Calculated properties

Task: estimate the r2SCAN+D3 result for NaTl-type LiIn.
Answer: orientation-averaged shear modulus G 22.0 GPa, polycrystalline Young's modulus E 56.4 GPa, ν (polycrystalline) 0.280, c11 53.8 GPa, c12 37.2 GPa and c13 37.2 GPa
As measured, it has a C11 of 55.89 GPa (single crystal, 293 K, ultrasonic) and a C12 of 41.69 GPa (single crystal, 293 K, ultrasonic).

Q: What does revPBE give for NH4Cl (ammonium chloride) (No. 215)?
A: The orientation-averaged shear modulus G is 7.06 GPa, the polycrystalline Young's modulus E is 18.6 GPa, the ν (polycrystalline) is 0.314, the c11 is 36.9 GPa, the c12 is 6.5 GPa and the c13 is 6.5 GPa.

Q: What does vdW-DF3-opt2 give for Ca3Al2Si3O12 (No. 230)?
A: The orientation-averaged shear modulus G is 103 GPa, the polycrystalline Young's modulus E is 255 GPa, the ν (polycrystalline) is 0.240, the c11 is 310 GPa, the c12 is 89.6 GPa and the c13 is 89.6 GPa.
When it is measured, the shear modulus is 104 GPa (garnet), the Poisson's ratio is 0.234 (295 K, Voigt-Reuss-Hill average of measured elastic constants), the C11 is 321.7 GPa (grossular, garnet, single crystal, 298 K, 99 mol% grossular) and the C12 is 91.2 GPa (grossular, garnet, single crystal, 298 K, 99 mol% grossular).

Task: estimate the BEEF-vdW result for Cu12Sb4S13 (I-43m).
Answer: orientation-averaged shear modulus G 13.0 GPa, polycrystalline Young's modulus E 35.9 GPa, ν (polycrystalline) 0.375, c11 66.0 GPa, c12 38.9 GPa and c13 38.9 GPa
In experiments on it, the Young's modulus is 34 GPa (tetrahedrite, synthetic) and the Poisson's ratio is 0.34 (tetrahedrite, synthetic).